Computed values

1. delafossite copper aluminum oxide in R-3m: DFT (PBE) (remark: doubtful) directionally averaged hole effective mass (harmonic mean) 2.302 m_e [measured: hole mass = 0.9 m_e (delafossite 3R, single crystal, in the basal plane, 300 K, ARPES)]
2. Li5PS4Cl2 in Amm2: revPBE directionally averaged hole effective mass (harmonic mean) 1.451 m_e
3. ordered Ge0.2Si0.8C in I-4: DFT-LDA directionally averaged hole effective mass (harmonic mean) 0.492 m_e
4. W3MoSe8 in P-6m2, +2% uniaxial strain along [11-20]: r2SCAN+rVV10 directionally averaged hole effective mass (harmonic mean) 0.846 m_e
5. GaBP2 in R3m: revTPSS directionally averaged hole effective mass (harmonic mean) 0.263 m_e
6. Ba2InTaO6 in P4/mmm: DFT (PBEsol) (remark: doubtful) directionally averaged hole effective mass (harmonic mean) 0.611 m_e
7. GeSi2 in C2/m, uniaxially strained by -3% along [100]: DFT (r2SCAN) directionally averaged hole effective mass (harmonic mean) 0.192 m_e
8. ordered In0.75Ga0.25Te in I422, under biaxial strain of +3% in the (001) plane: DFT (PBEsol) (remark: doubtful: the gap is so narrow that the bands may be inverted) directionally averaged hole effective mass (harmonic mean) 0.396 m_e
9. ZrPtS4 in C2/m, uniaxially strained by -1.6% along [001]: optB88-vdW (remark: doubtful) directionally averaged hole effective mass (harmonic mean) 0.737 m_e
10. Ga2AlPAs2 in I-4m2: DFT (PBEsol) directionally averaged hole effective mass (harmonic mean) 0.171 m_e, VRH shear modulus G 44.60 GPa, E_Hill 111.7 GPa, elastic stiffness coefficient c11 142.9 GPa, elastic stiffness coefficient c12 27.36 GPa
11. ordered Hf0.75Zr0.25O2 in P-42m, uniaxially strained by -3% along [001]: DFT (r2SCAN) (remark: doubtful: two programs disagree under PBEsol) directionally averaged hole effective mass (harmonic mean) 1.766 m_e, E_strain 10.29 meV per atom, uniaxial normal stress (compression negative) -10.30 GPa
12. Ti2Si3C5 in P3m1, uniaxially strained by +2.4% along [1-100], zero transverse strain: DFT (PBE) (remark: doubtful) directionally averaged hole effective mass (harmonic mean) 0.680 m_e
13. ordered In0.25Ga0.75Te0.25Se0.75 in P3m1, +2.4% [1-100]/[11-20] shear strain: r2SCAN+D3(BJ)-ATM directionally averaged hole effective mass (harmonic mean) 0.266 m_e, E_strain 1.522 meV per atom, shearing stress 0.744 GPa
14. Sr2ZrSnO6 in I4/m, +2% biaxial strain in the (110) plane: DFT (PBEsol) (remark: doubtful) directionally averaged hole effective mass (harmonic mean) 1.993 m_e
15. CdInAlO4 in Imma, under biaxial strain of +1.5% in the (001) plane: DFT (PBE) directionally averaged hole effective mass (harmonic mean) 1.375 m_e, E_strain 2.546 meV per atom, average in-plane normal stress (+ tensile, − compressive) 2.251 GPa
16. ordered Zn0.875Hg0.125S in P3m1: DFT (PBE) directionally averaged hole effective mass (harmonic mean) 0.394 m_e
17. CsLuC2O6 in C2/c, uniaxially strained by -2% along [100]: DFT (r2SCAN) (remark: doubtful) directionally averaged hole effective mass (harmonic mean) 2.980 m_e
18. Ga3PO7 in R3m, under biaxial strain of +3% in the (0001) plane: PBEsol+D3 directionally averaged hole effective mass (harmonic mean) 2.938 m_e
19. ordered Sn0.5Si0.5O2 in I-4, under biaxial strain of +0.5% in the (110) plane: PBE+D3(BJ) (remark: doubtful) directionally averaged hole effective mass (harmonic mean) 4.579 m_e
20. ZrO2 in Pca21: DFT (PBEsol) directionally averaged hole effective mass (harmonic mean) 1.944 m_e
21. MoSeTe in P63mc: DFT (r2SCAN) directionally averaged hole effective mass (harmonic mean) 1.016 m_e
22. ordered Cd0.5Zn0.5S in P-4m2, uniaxially strained by +2% along [110]: GLLB-SC directionally averaged hole effective mass (harmonic mean) 0.395 m_e
23. LiZnP in F-43m, +1% biaxial strain in the (001) plane: DFT (PBE) directionally averaged hole effective mass (harmonic mean) 0.215 m_e
24. TeF4 (tellurium tetrafluoride) in P212121, +4.5% [001]/[010] shear strain: GLLB-SC directionally averaged hole effective mass (harmonic mean) 0.759 m_e